Calculated properties

## LaYNiRh in Amm2
r²SCAN results
elastic tensor component C11: 101 GPa
elastic tensor component C12: 76.0 GPa
elastic tensor component C13: 74.6 GPa
elastic tensor component C22: 105 GPa
elastic tensor component C23: 51.1 GPa
elastic tensor component C33: 102 GPa

## PdRhTiSe4 in Cm, monoclinic
r²SCAN results
C_abs/V of a small sphere in water (400–700 nm): 18 μm²/μm³
C_abs/V of a small sphere in water (700–1350 nm): 5.3 μm²/μm³

## Ra2CuAmO6 in I4/mmm, tetragonal
r2SCAN+U results
highest spin moment in any atom-centred sphere: 3.28 μ_B

## Y6PdSi2 in P-62m, hexagonal
r²SCAN results
Im ε_inter at ħω = 0.5 eV: 32
Im ε_inter at ħω = 0.75 eV: 38
Im ε_inter at ħω = 1 eV: 35
Im ε_inter at ħω = 1.25 eV: 26
Im ε_inter at ħω = 1.5 eV: 17
Im ε_inter at ħω = 2 eV: 12

## BaF2 in P-62m, hexagonal
r2SCAN + spin-orbit coupling results
valence-band split-off energy: 0.15 eV
magnitude of the valence-band spin splitting: 0.00 meV
conduction band spin-splitting energy: 0.00 meV

## Rb3Sb2Br9 in P21/c
r2SCAN+rVV10 results
volume: 35.4 Å³/atom
expt.: Rb3Sb2Br9 (P-3m1): volume = 37.89 Å³/atom (diffraction)

## TiNbAu4 in P4/mmm, tetragonal
r²SCAN results
absolute value of the spin moment μS at the Ti site (SOC included): 0.83 μ_B
absolute value of the spin moment μS at the Nb site (SOC included): 0.21 μ_B
total spin magnetization with SOC: 1.46 μB per formula unit

## CsFeF4 in Pmma, orthorhombic
HSE06 results
largest absolute integrated magnetization in any Fe atomic sphere: 4.06 μ_B
largest absolute integrated magnetization in any F atomic sphere: 0.12 μ_B